Computed values

HfZr2TiO8 [C222, no. 21] / LAK / mean electron effective mass 0.99 electron masses
Pr3AlC [Pm-3m, no. 221] / PBE+U / net magnetic moment 1.26 μB per atom
MnCoPt3Pd3 [P-4m2, no. 115] / r2SCAN / net magnetic moment 1.04 μB per atom
In4Ga2As3Sb3 [C2, no. 5] / r²SCAN+rVV10 (remark: doubtful: it includes the strain energy of another functional's geometry) / formation energy -0.27 eV per atom
Zr2TiMoSe8 [P2/m, no. 10], -4.5% [010] uniaxial strain / PBE+D3(BJ) / volume 21.2 Å³ per atom
GeSi2N4 [Pm], at 10 GPa / MS2 / theoretical band gap 4.31 eV
perovskite-type LuRh3B / PBEsol / volume 14.1 Å³ per atom [experiment: volume 14.16 Å³/atom (diffraction)]
WSSe [R3m] / rev-vdW-DF2 / volume 19.4 Å³ per atom
ZrWMo2N4 [P2/m, no. 10], pressurized to 1.5 GPa / r2SCAN / volume 10.5 Å³ per atom
Ti2NbVN4 [C2/m, no. 12], (001) plane strained biaxially by +1.2% / PBEsol / density of states within about 0.2 eV of the Fermi level 0.470 states/eV per atom / energy relative to the unstrained cell 5.015 meV/atom / mean in-plane stress, positive in tension 7.187 GPa
ZnSn2GeO4 [Cm] / rev-vdW-DF2 / hole mass (harmonic mean over directions) 2.454 m_e
InAlAsSb [Pmm2, no. 25] / SevenNet-0+D3(BJ) (machine-learned potential) (remark: without LO-TO splitting) / highest zone-center phonon frequency 311 cm⁻¹